MnFe4F15 in C2 by r2SCAN+U => volume 12.6 Å³/atom
trigonal Ca₂Ni intermetallic in P-3m1 by r2SCAN => density 2.49 g/cm³, cohesive energy 3.01 eV/atom, states at Fermi level 0.975 per eV per atom
trigonal Ca₂Pr₇Cu₂Bi₉ intermetallic in P-3 by PBE => density 7.83 g/cm³, energy above competing phases 22 meV/atom, states at Fermi level 0.17 per eV per atom
tetragonal barium hafnium nitride (BaHfN₂) in P4/nmm by PBE => formation energy -1.32 eV/atom
MnUO4 in Imma by PBE => density 7.59 g/cm³, energy above competing phases 24 meV/atom, cohesive energy 6.32 eV/atom, states at Fermi level 0.20 per eV per atom; vs observed: density 7.57 g/cm³ (X-ray density)
Cs2RbLuF6 in R-3 by HSE06 => calculated least direct gap 8.19 eV, density 4.73 g/cm³
monoclinic CuBa₂O₂Br₂ in P2₁/m by r2SCAN+rVV10 => density 4.63 g/cm³, cohesive energy 4.58 eV/atom
tetragonal bismuth thiophosphate in P4/nbm by HSE06+D3 => calculated band gap 1.22 eV
tetragonal Co₂RhPt₂ intermetallic in P4/m by r2SCAN => net magnetic moment 1.14 μB/atom
triclinic Bi₃SbO₇ in P-1 by r2SCAN => calculated least direct gap 2.93 eV; vs observed: band gap 2.71 eV (powder, UV-vis diffuse reflectance)
Rb2NiF6 in Fm-3m by r2SCAN+U => net magnetic moment 0.00 μB/atom
orthorhombic potassium sodium copper germanide (K₂NaCuGe₄) in Pmmn by PBE => density 3.30 g/cm³, energy above competing phases 19 meV/atom, cohesive energy 2.82 eV/atom